PBEsol run on SrCl2 (Pnnm) finished: crystal density = 2.699 g/cm3, avg. NN distance rNN = 2.868 Å, lattice parameter a = 6.614 Å, unit-cell edge length b = 6.647 Å, unit-cell parameter c = 4.436 Å, mean bond length between the Sr site and its 6 nearest neighbours = 2.871 Å; vs observed: SrCl2 (fluorite, Fm-3m): density = 3.052 g/cm³ (300 K, X-ray)
PET-MAD-S 1.6 (machine-learned potential) run on BaNiSnTe4 (I-4), +0.75% biaxial strain in the (001) plane finished: volume = 31.7 Å^3/atom
LDA run on B3 AlP finished: theoretical energy band gap = 1.46 eV; vs observed: band gap = 2.5 eV (300 K)
r2SCAN+D3(BJ) run on MoNbAl4 (P2), P = 10 GPa finished: volume = 14.8 Å^3/atom
PBE run on Ti2N2O (Cmc2_1), uniaxially strained by -1.5% along [100] finished: volume = 16.7 Å^3/atom
PBEsol run on Ti2CSn MAX phase, under biaxial strain of +0.8% in the (0001) plane finished: DOS within ~0.2 eV of EF = 0.453 states/eV per atom, E(ε) − E(0) = 1.921 meV/atom, average in-plane stress (σxx + σyy)/2 (tensile > 0) = 2.553 GPa
PET-OMAD-S (machine-learned potential) run on W2CrO9 (Cmmm) finished: Voigt–Reuss–Hill shear modulus = 108.5 GPa, Hill Young's modulus EH = 269.5 GPa, Voigt-Reuss-Hill Poisson ratio ν_VRH = 0.241, longitudinal wave velocity of the polycrystalline aggregate = 7.626 km s⁻¹, aggregate shear-wave velocity VS = 4.452 km s⁻¹, θD from the mean sound velocity = 606.4 K
LDA run on B1 BeO finished: theoretical energy band gap = 8.32 eV; vs observed: BeO (wurtzite, P63mc): band gap = 10.6 eV
PET-OMat-S (machine-learned potential) run on Ge3Si5 (Cm), uniaxial ε_[100] = +1.5%, ε⊥ = 0 finished: E(ε) − E(0) = 2.427 meV/atom, applied uniaxial stress (σ > 0 for tension) = 2.362 GPa
PBEsol run on Ga6P5As (P3m1) finished: crystal density = 4.377 g/cm3, avg. NN distance rNN = 2.359 Å, lattice parameter a = 3.870 Å, unit-cell parameter c = 18.96 Å, mean bond length between the Ga site and its 4 nearest neighbours = 2.370 Å
HSEsol run on cubic LaAlO3 (Pm-3m) finished: theoretical energy band gap = 4.73 eV; vs observed: LaAlO3 (perovskite, R-3c): band gap = 5.6 eV
PBEsol run on Ag2HgSnSe4 (I-42m) finished: bulk modulus B = 54 GPa
MACE-MPA-0 (machine-learned potential) run on KAsO2 (Pbcm), under biaxial strain of +2% in the (100) plane finished: E(ε) − E(0) = 3.821 meV/atom, average in-plane stress (σxx + σyy)/2 (tensile > 0) = 1.507 GPa
PW91 run on AgNiSeTe (R3m), P = 12 GPa (remark: doubtful: the average over energy may be far from the value at the Fermi level itself, and can even change the other way) finished: DOS within ~0.2 eV of EF = 0.534 states/eV per atom
LAK run on In2GaP3 (P3m1), at the lattice parameters of In2GaAs3 finished: theoretical minimum direct band gap = 0.890 eV
PBEsol run on Al3V3P8 (R3) finished: volume = 21.1 Å^3/atom
WC run on PdPt (Fd-3m) (remark: doubtful) finished: DOS within ~0.4 eV of EF = 1.524 states/eV per atom
PBEsol run on cubic GeS (Fm-3m) finished: formation energy per atom = -0.27 eV atom⁻¹; vs observed: GeS (orthorhombic, Pnma): formation enthalpy = -69 kJ/mol, or -0.358 eV/atom
PBE run on Ni3Zn2Al (P4/mmm), uniaxially strained by -1.2% along [110] finished: DOS within ~0.2 eV of EF = 0.467 states/eV per atom, E(ε) − E(0) = 0.388 meV/atom, applied uniaxial stress (σ > 0 for tension) = -0.806 GPa
PBE run on Mn2GaAl (Pmmm), AFM stacking of FM (100) layers finished: crystal density = 6.319 g/cm3, avg. NN distance rNN = 2.657 Å
AM05 run on SiO2 (C2/c), +1.6% biaxial strain in the (010) plane (remark: doubtful) finished: harmonic average of the effective mass of holes over crystal directions = 1.832 m_0
MACE-MPA-0 (machine-learned potential) run on IrCo3Si4 (R3) finished: wavenumber of the lowest-lying optical phonon at the Brillouin zone centre (negative if imaginary) = 122.8 1/cm
PBE run on AuSbS2 (C2/m) finished: DOS(EF) = 0.222 states/eV per atom
optB86b-vdW+U run on hexagonal Gd2O3 (P-3m1), -1.5% uniaxial strain along [1-100] finished: maximum local spin moment = 6.842 μB